Q: What does DFT-PBEsol give for WMoO6 [P4/n] (-1% uniaxial strain along [100]) (remark: doubtful)?
A: The electron effective mass is 0.25 m_e.

Q: What does PBE+U give for Cu3AsP2Cl2 [Fmm2] (at 6 GPa)?
A: The density of states within about 0.2 eV of the Fermi level is 0.238 states/eV per atom.

Task: estimate the DFT-PBEsol result for Co2Mg9Ca [#191] (+0.8% axial strain in the [1-100] direction).
Answer: mean transverse strain -0.306 %

Q: What does DFT-PBE give for MgZnO2 [R3m] (-3% biaxial strain in the (0001) plane)?
A: The static dielectric constant is 7.

Task: estimate the DFT-PBEsol result for PdCoFe2 [#123] (+3% [100]/[001] shear strain).
Answer: magnetic moment 1.8 μB/atom

Q: What does DFT-r2SCAN give for WTa5N3 [#8]?
A: The density is 15.86 g/cm³, the mean distance to the nearest neighbour is 2.126 Å, the lattice constant a is 5.265 Å, the lattice constant b is 9.108 Å, the lattice constant c is 4.936 Å and the β of the conventional cell is 90.33 °.

Q: What does SevenNet-0 (machine-learned potential) give for MgTiO3 [I4/mcm]?
A: The volume is 11 Å³/atom.
Experimentally, MgTiO3 (R-3) has a volume of 10.26 Å³/atom (diffraction).

Q: What does EAM (force field) give for Au2Ni5 [#12]?
A: The volume is 13 Å³/atom.

Task: estimate the DFT-PBEsol result for double perovskite InNaCs2Cl6.
Answer: static dielectric constant 9

Task: estimate the DFT-PBEsol result for Al2GaP3 [#156] (cell parameters taken from InAl2P3) (remark: doubtful).
Answer: electron effective mass 0.36 m_e

Task: estimate the LAK result for MgZnSe2 [Cm] (+1.6% biaxial strain in the (100) plane).
Answer: hole mass (harmonic mean over directions) 0.561 m_e

Task: estimate the WC result for MoZrN2 [#166].
Answer: density of states within about 0.2 eV of the Fermi level 0.532 states/eV per atom

Task: estimate the Vashishta (force field) result for coesite (SiO2) (-4.5% (001) biaxial strain, out-of-plane dimension fixed) (remark: without LO-TO splitting).
Answer: highest zone-center phonon 672 cm-1
Measurements on unstrained SiO2 (P42/mnm) find a highest zone-centre phonon of 966.2 cm⁻¹ (Raman).

Task: estimate the PET-MAD-S 1.6 (machine-learned potential) result for TaNbN2 [P3m1].
Answer: shear modulus (Hill average) 61.81 GPa, Young's modulus (Hill average) 170.7 GPa, elastic constant C11 287.4 GPa, elastic constant C12 195.4 GPa, elastic constant C13 159.7 GPa and elastic constant C33 619.5 GPa

Task: estimate the SCAN result for delta′-NbN [#194] (remark: doubtful).
Answer: mean Fermi velocity 4.589 10⁵ m/s

Task: estimate the GFN1-xTB (tight binding) result for hexagonal close-packed Pt (remark: doubtful: it relaxed to a cell whose proportions differ from the given one's by over 8%).
Answer: energy relative to the fcc structure -37.45 meV/atom